DFT results

Formula	Symmetry	Case	expt.	Method	Remark	Result
BaBiN3	Pm-3m	-	-	MACE-MPA-0 (machine-learned potential)	-	ΔHf 0.72 eV per atom
Ti4NiRh	P4/mmm	-2% equibiaxial strain in (001)	-	r2SCAN-L	doubtful: the average over energy may be far from the value at the Fermi level itself, and can even change the other way	density of states N(E) averaged over approximately EF ± 0.2 eV 0.696 states/eV per atom
Ba6SbP5	P31m	-	-	HSE	-	calculated lowest direct band-gap energy E_dir 1.271 eV
Sr2NiWO6	I4/m	-	-	LDA+U	-	magnetic moment per atom 0.20 μB/atom
ordered Ir2Te1.25S1.75	P1	(001) plane strained biaxially by +2.4%, remaining dimensions unchanged	-	PBE0-1/3	doubtful	calculated energy band gap 1.58 eV
ZrVMoGa4	I-4m2	-	-	PET-OMAD-S (machine-learned potential)	-	ΔHf -0.41 eV per atom
AgLaPt2Al2	P-3m1	-	-	r²SCAN	-	crystal density 9.888 g/cm^3; average nearest-neighbor distance 2.693 Å; unit-cell parameter a 4.356 Å; lattice constant c 7.060 Å; ⟨d⟩ from the Ag site to its 12 NNs 2.845 Å
gallium orthovanadate	P2/c	lattice parameters set to GaTaO4 values	-	SCAN+rVV10	-	onset of the high-absorption region (α ≥ 10/μm) 2.249 eV; optical reflectivity at a wavelength of 589 nm 31.16 %; refractive index at 589 nm 3.504; k (589 nm) 0.271; refractive index at 193 nm 2.084; k (193 nm) 1.579
Ru4CuAl3	P4/mmm	-	-	GGA-PBEsol	-	ΔHf -0.34 eV per atom
Ba2FeNi3P8	P-4m2	-	-	r²SCAN	-	average volume per atom 17.6 Å^3/atom
Cr5Co	Cmmm	-	-	MACE-MPA-0 (machine-learned potential)	not the ground state	compression modulus 173 GPa
In4Te3	Pnnm	-4.5% biaxial strain in the (100) plane, other dimensions held	unstrained In4Te3 (In4Se3 type, orthorhombic, Pnnm): band gap 0.48 eV (direct)	HSE	-	calculated lowest direct band-gap energy E_dir 0.340 eV
Ba3BiO	Pm-3m	-	-	r²SCAN	-	density of states N(E) averaged over approximately EF ± 0.2 eV 0.522 states/eV per atom
TeSO4	C2/c	at 8 gigapascals	-	HSE06+D3	-	calculated energy band gap 3.79 eV
Ag4Tl4S6TeSe	P1	+1.2% strain applied along the [001] axis	-	r²SCAN	-	E_strain 0.444 meV atom⁻¹; uniaxial stress (tension positive) 0.449 GPa
POI3	Pmn2_1	+1.5% strain along the [001] axis, no transverse cell relaxation	-	rev-vdW-DF2	-	E_strain 0.110 meV atom⁻¹; uniaxial stress (tension positive) 0.123 GPa
InGeS3	C2/m	-	-	PET-OMat-S+D3(BJ) (machine-learned potential)	-	frequency of the lowest Γ-point optical mode (negative values denote imaginary frequencies) 34.53 cm-1
Ti6Y2N	P-3m1	-	-	mTASK	-	density of states N(E) averaged over approximately EF ± 0.2 eV 0.838 states/eV per atom
Sb2AsS2	C2/m	+4.5% biaxial strain in the (100) plane	-	LDA	-	E_strain 23.80 meV atom⁻¹; average in-plane stress (σxx + σyy)/2 (tensile > 0) 3.585 GPa
AgCdInSe3	Cm	Cm ordering, 57% unlike pairs	-	GGA-PBEsol	-	ΔHf -0.42 eV per atom
BiInTe3	R3m	-	-	MS-PBEl	-	density of states N(E) averaged over approximately EF ± 0.2 eV 0.573 states/eV per atom
4Hb-tantalum disulphide	P6_3/mmc	+1% equibiaxial strain in (0001)	unstrained TaS2 (Fmm2): volume 35.06 Å³/atom (diffraction)	rev-vdW-DF2	-	average volume per atom 19.3 Å^3/atom
CrGaF6	P-3	-	-	r²SCAN	-	magnetic moment per atom 0.37 μB/atom
C2Cl16Si6	P-1	at 3 gigapascals	-	r2SCAN+D3(BJ)	-	unit-cell parameter a 8.089 Å; length of lattice vector b 8.475 Å; lattice constant c 8.616 Å; crystal density 2.489 g/cm^3; average nearest-neighbor distance 1.974 Å; minimum distance from Cl to its nearest neighbors 2.007 Å
TiIr2Ge	Fm-3m	lattice parameters set to FeIr2Ge values	-	AM05	-	density of states N(E) averaged over approximately EF ± 0.2 eV 1.614 states/eV per atom; ⟨vF⟩ 2.060 10⁵ m/s
RhSn2	I4/mcm	-	-	HSE	-	density of states N(E) averaged over approximately EF ± 0.2 eV 0.238 states/eV per atom
M'-yttrium orthotantalate	-	-	-	optB88-vdW	-	reciprocal of the direction-averaged inverse hole effective mass 1.979 mₑ
TiZr2Ru4Ge2Si2	Immm	-	-	r²SCAN	-	crystal density 8.018 g/cm^3; average nearest-neighbor distance 2.526 Å; unit-cell parameter a 3.858 Å; length of lattice vector b 6.771 Å; lattice constant c 13.26 Å; ⟨d⟩ from the Ti site to its 6 NNs 2.791 Å
PdNiCuSb	Pmmm	-	-	LDA	without LO-TO splitting	highest phonon wavenumber at q = 0 (without LO–TO splitting) 225 cm-1
Ba2IrRhTa2F2	P-4m2	-	-	PET-MAD-S 1.6 (machine-learned potential)	-	frequency of the lowest Γ-point optical mode (negative values denote imaginary frequencies) -114.3 cm-1
Ca2BO3F	R-3c	-	-	GGA-PBEsol	-	electron effective mass m* 0.67 mₑ
Pd3Al	I4/mmm	-	-	PET-MAD-S 1.6 (machine-learned potential)	-	Debye temperature derived from elastic moduli 320.0 K